Calculated properties

lutetium tantalate in P-4m2, No. 115 / LDA / lowest q = 0 optical phonon frequency ν_opt (minus sign if imaginary) -130.6 cm^-1 / ε∞ (isotropic average) 5.884 / long-wavelength index of refraction (isotropic average) 2.426 / double refraction (ne − no) -0.269; vs experiment: LuTaO4 (M'-type fergusonite, P2/a, P2/c): electronic permittivity 4.18 (ceramic, 300 K, infrared reflectivity fit)
4H-ZnS in P63mc, started as P63mc / PBE / lowest q = 0 optical phonon frequency ν_opt (minus sign if imaginary) 55.68 cm^-1 / ε∞ (isotropic average) 5.884 / long-wavelength index of refraction (isotropic average) 2.426 / double refraction (ne − no) 0.010; vs experiment: ZnS (wurtzite, P63mc): size of the birefringence 0.004 (single crystal, at 1400 nm); ZnS (zincblende, F-43m): electronic permittivity 5.07; ZnS (β, F-43m): refractive index 2.36 (single crystal, at 600 nm)
Ga3Al3N4As2 in Pmm2 / PET-OMat-S (machine-learned potential) / lowest q = 0 optical phonon frequency ν_opt (minus sign if imaginary) 67.63 cm^-1
CoSe in P63/mmc, -3.6% uniaxial strain along [0001], other dimensions held / r2SCAN / lowest q = 0 optical phonon frequency ν_opt (minus sign if imaginary) 102.3 cm^-1
AgCuHgI4 (silver copper mercury iodide) in P222, No. 16 / GFN1-xTB (tight binding) / lowest q = 0 optical phonon frequency ν_opt (minus sign if imaginary) 43.04 cm^-1
Sc-La compound Sc3La in Fm-3m, No. 225 / vdW-DF-cx / lowest q = 0 optical phonon frequency ν_opt (minus sign if imaginary) 106.4 cm^-1
Sr2TiSnO6 (strontium titanium tin oxide) in P4/mmm, No. 123 / PET-OMAD-S (machine-learned potential) / lowest q = 0 optical phonon frequency ν_opt (minus sign if imaginary) -195.0 cm^-1
AlB3N2P2 in P3m1, No. 156 / GFN1-xTB (tight binding) / lowest q = 0 optical phonon frequency ν_opt (minus sign if imaginary) 142.2 cm^-1
SrLaSn2O6 (strontium lanthanum tin oxide) in R32, No. 155 / SevenNet-l3i5 (machine-learned potential) / lowest q = 0 optical phonon frequency ν_opt (minus sign if imaginary) -94.51 cm^-1
K4TiSe4 (potassium titanium selenide) in P-43m, No. 215 / PET-OMAD-S (machine-learned potential) / lowest q = 0 optical phonon frequency ν_opt (minus sign if imaginary) 38.96 cm^-1
YScInN3 (yttrium scandium indium nitride) in P3m1, No. 156, -2% uniaxial strain along [0001] / PBEsol / lowest q = 0 optical phonon frequency ν_opt (minus sign if imaginary) 111.7 cm^-1 / ε∞ (isotropic average) 9.364 / long-wavelength index of refraction (isotropic average) 3.060 / double refraction (ne − no) -0.104
Li2TaPO6 in R-3, No. 148 / MACE-MPA-0+D3(BJ) (machine-learned potential) / lowest q = 0 optical phonon frequency ν_opt (minus sign if imaginary) 84.87 cm^-1